First-principles data

DFT-PBE run on rhombohedral Au3NbSeS3 (R3m) finished: direction-averaged hole mass m_h (harmonic mean) = 0.504 m0, arithmetic mean of the Voigt and Reuss shear moduli = 18.50 GPa, E_Hill = 47.10 GPa, maximum phonon frequency at Γ (simulation cell) = 362.1 cm^-1
DFT (r2SCAN) run on rhombohedral BaScAlB2O7 (R3) (remark: doubtful) finished: direction-averaged hole mass m_h (harmonic mean) = 3.324 m0
optB86b-vdW run on monoclinic ordered ZrSe1.5S0.5 (Cm) (remark: doubtful: it includes the strain energy of another functional's geometry) finished: E_form = -1.46 eV/atom
DFT-PBEsol run on orthorhombic TiSiO4 (Cmmm), F-on-O substitution (next to 1 Si and 2 Ti), F doping level: 6.25% (remark: doubtful) finished: net spin magnetization integrated over the cell = 1 μ_B, largest atomic spin magnetic moment = 0.234 μ_B
DFT-PBE run on trigonal InGaAlP3 (indium gallium aluminum phosphide) (P3m1), Cd-on-In substitution, 1-in-4 replacement (remark: doubtful: the moment doesn't fit the electron count, so bands are partly filled on this k-mesh) finished: calculated maximum gap around the Fermi energy = 0.876 eV, calculated E_LUMO − E_HOMO = 0.000 eV
SevenNet-l3i5 (machine-learned potential) run on HfCoNiSi2 (I-4m2) (remark: without LO-TO splitting) finished: highest-frequency Γ mode without LO–TO splitting = 491 cm^-1
DFT (LDA) run on hexagonal ZrSe2 (zirconium selenide) (P63/mmc), sheet, 5 layers thick finished: work function Φ = 6.00 eV; vs experiment: ZrSe2 (P-3m1): work function 5.22 eV (single crystal, (001) face, photoemission)
DFT-PBEsol run on ScBC, (11-20) film, roughly 7 angstroms thick finished: electronic density of states near the Fermi level (within about 0.2 eV) = 0.438 states/eV per atom
DFT (LDA) run on WMoTe4 (P-6m2), neutral Te vacancy (next to 3 W), 24-atom cell, from the pure elements (remark: doubtful: it includes the strain energy of another functional's geometry) finished: formation energy = 3.43 eV
LDA (VWN) run on rhombohedral TiAl3O6 (titanium aluminum oxide) (R3) finished: net magnetic moment μ = 0.10 μB/atom
DFT-PBE run on tetragonal TiNbO4 (titanium niobium oxide) (I-4m2), (100)-oriented surface, 3.9 Å thick film finished: surface energy σ = 0.48 J/m2
DFT-PBEsol run on MnNbAs2 (manganese niobium arsenide), (10-10) film, roughly 9 angstroms thick finished: electronic density of states near the Fermi level (within about 0.2 eV) = 0.761 states/eV per atom, spin polarization around the Fermi energy = -33.59 %, largest atomic spin magnetic moment = 3.270 μ_B
DFT (LDA) run on monoclinic TaSnS2Se2 (Pm), P-on-Se substitution (next to 2 Sn and 1 Ta), 1-in-8 replacement finished: electronic density of states near the Fermi level (within about 0.4 eV) = 0.311 states/eV per atom
PET-OMAD-S (machine-learned potential) run on monoclinic BaPd2PAs (Cm) finished: mean atomic volume = 20.6 Å3/atom
DFT-PBEsol run on orthorhombic La-Th-Zn compound LaTh3Zn2 (Fmm2) finished: mean atomic volume = 25.9 Å3/atom
rSCAN run on cubic ordered AlSb0.25As0.75 (P-43m) finished: E_form = -0.52 eV/atom
DFT-PBEsol run on trigonal SrAl2Si2 (strontium aluminum silicide) (P-3m1), Cd-on-Al substitution, 1-in-12 replacement finished: electronic density of states near the Fermi level (within about 0.4 eV) = 0.187 states/eV per atom
DFT (LDA) run on tetragonal FeSe (iron selenide) (P4/nmm) (remark: doubtful) finished: electronic density of states near the Fermi level (within about 0.2 eV) = 0.736 states/eV per atom, mean Fermi speed = 2.484 10⁵ m/s
DFT (r2SCAN) run on cubic Zr3SiO8 (P-43m), neutral Si monovacancy, 48-atom host supercell, chemical potentials taken from the elemental phases finished: formation energy = 14.59 eV
DFT-PBEsol run on (0001) hexagonal Sn surface (P63/mmc), 7.5 Å layer with hydrogen surface passivation finished: electron affinity χ = 4.37 eV
HSE06@PBE run on orthorhombic ordered PbS0.5Se0.5 (Pmm2), neutral Se antisite on the S site, 32-atom host supercell finished: calculated maximum gap around the Fermi energy = 0.520 eV, calculated E_LUMO − E_HOMO = 0.520 eV; vs experiment: undoped PbS0.5Se0.5 (alloy, Fm-3m): band gap 0.33 eV (300 K)
PW91 run on Au-Cu compound AuCu3, (111) film, roughly 11 Å in thickness, outermost Cu sites occupied by Ag (remark: doubtful) finished: electronic density of states near the Fermi level (within about 0.2 eV) = 0.365 states/eV per atom
SCAN run on trigonal ordered Si0.5Sn0.5 (P3m1), neutral Sn monovacancy (site 1 of 3), 24-atom host supercell finished: calculated E_LUMO − E_HOMO = 0.000 eV
DFT (r2SCAN) run on Cr, (001) film, about 10 Å thick, with Ni for the outermost Cr (remark: doubtful) finished: electronic density of states near the Fermi level (within about 0.2 eV) = 0.533 states/eV per atom, spin polarization around the Fermi energy = 25.62 %, largest atomic spin magnetic moment = 2.359 μ_B